First-principles data

Crystal  Symmetry  Case  Theory  Remark  Result  experiment
(110) Cu2InAl3 surface  No. 42  4.3 Å film  DFT-PBE  doubtful: it includes the strain energy of another functional's geometry  surface energy 1.01 J/m2  -
GaAl5P6  No. 12  -  PET-OMat-S (machine-learned potential)  -  volume 16.3 Å³/atom  -
TaWS2Se2  No. 187  arsenic substitutional on sulfur (AsS), 12.5% As  DFT (LDA)  -  density of states within about 0.4 eV of the Fermi level 0.422 states/eV per atom  -
ferruccite (sodium fluoborate)  -  (001) face, 3.5 Å film  DFT (r2SCAN)  -  electron affinity 1.03 eV  -
TiNbCo4  No. 216  tin substitutional on niobium (SnNb), 1 in 4  revPBE  doubtful: it includes the strain energy of another functional's geometry  substitution energy 0.67 eV  -
HfSn3O8  No. 10  bismuth substitutional on tin (BiSn) (site 2 of 2), 1 in 6  DFT-PBEsol  -  lattice constant a 4.830 Å; lattice constant b 3.242 Å; lattice constant c 9.682 Å; mean distance from the doped site to its 6 nearest neighbours 2.200 Å; change in volume per atom 3.056 %  -
GeTiO3  No. 148  two-dimensional structure, 2 layers  hybrid DFT (HSE06)  doubtful: the cells may differ in a second way, such as a distortion that only some of them made, so their differences needn't come from the stated change  theoretical band gap 2.07 eV  -
CaAl2Si2  -  (11-20) surface slab, about 8 Å thick, with Y for the outermost Ca  hybrid DFT (HSE06)  doubtful: this k-mesh is coarse for a metal  work function 3.84 eV  -
(010) RbKCu2O4 surface  No. 38  11.7 Å film  DFT-PBEsol  doubtful  theoretical band gap 0.30 eV  -
Mg2GeHfO6  No. 146  neutral germanium-site vacancy (VGe), 40-atom cell  DFT (LDA)  -  net spin moment of the cell 2.001 μB; largest spin moment on one atom 0.475 μB  -
(11-20) hcp zirconium surface  -  6.4 Å film  DFT (r2SCAN)  doubtful: the cell's symmetry or starting geometry may have kept it from a lower structure  work function 3.21 eV  Zr (P63/mmc): work function 4.05 eV (photoelectric measurement)
CaMn2O4  C2/c  -  DFT-PBE  -  lattice constant a 8.190 Å; lattice constant b 9.743 Å; lattice constant c 5.797 Å  -